Simulation summary

[LDA] Cs2SnPCl (space group P-6m2), on the lattice of Cs2TiPCl (remark: doubtful): density of states within about 0.2 eV of the Fermi level = 0.442 states/eV per atom
[WC] Au, ε_biax = +3% in the (001) plane: theoretical band gap = 0.00 eV [experimental value: unstrained Au (Fm-3m): band gap = 0 eV (a metal, no gap)]
[r2SCAN+rVV10] rhombohedral Bi2Se3 (space group R-3m): volume = 29.1 Å³ per atom [experimental value: volume = 28.38 Å³/atom (diffraction)]
[PBEsol] B2 PdIn, -1.5% strain applied along the [001] axis: lowest optical phonon at the zone centre (negative if imaginary) = 143.5 cm⁻¹
[PET-OMAD-S (machine-learned potential)] Al1 La6 Mg1 (space group P4/mmm): volume = 30.5 Å³ per atom
[SevenNet-0 (machine-learned potential)] Nb1 O8 Zr3 (space group P-4m2), at 1.5 GPa: volume = 11.5 Å³ per atom
[AM05] Mn3 Ni2 Pt1 Sb3 (space group P3m1), -3% (0001) biaxial strain, out-of-plane dimension fixed: theoretical band gap = 0.00 eV
[PBE] Cr2MnSb3 (space group P-3m1): density of states within about 0.4 eV of the Fermi level = 0.607 states/eV per atom, spin polarisation near the Fermi level = 9.25 %, largest spin moment on one atom = 2.816 μB
[LDA+U] ordered Hf0.5Ti0.5O2 (space group I-4m2), ε_biax = +2% in the (001) plane: volume = 12.6 Å³ per atom
[r²SCAN] C1 N3 Nb2 Ta2 (space group I4/mmm), at 10 GPa: volume = 10.5 Å³ per atom
[SevenNet-0 (machine-learned potential)] ordered In0.75Al0.25Sb (space group Pmm2), ε_biax = -0.75% in the (100) plane: volume = 34.7 Å³ per atom
[PBE+D3(BJ)] trigonal Se (space group P3221): energy relative to the C2/m structure = -97.98 meV/atom
[HSE03] Mg1 O3 Ti1 (space group R3m): theoretical smallest direct gap = 4.483 eV [experimental value: Mg1 O3 Ti1 (R-3): band gap = 3.7 eV (298 K)]
[r2SCAN+rVV10] Cd1 Pb2 Se1 Te2 (space group I4mm) (remark: doubtful): density of states within about 0.2 eV of the Fermi level = 0.037 states/eV per atom
[LDA] B2 NiAl (space group Pm-3m) (remark: doubtful): mean Fermi velocity = 7.271 10⁵ m/s
[PW91] Ti2VPtSi4 (space group Pm), at 4 GPa: density of states within about 0.2 eV of the Fermi level = 0.495 states/eV per atom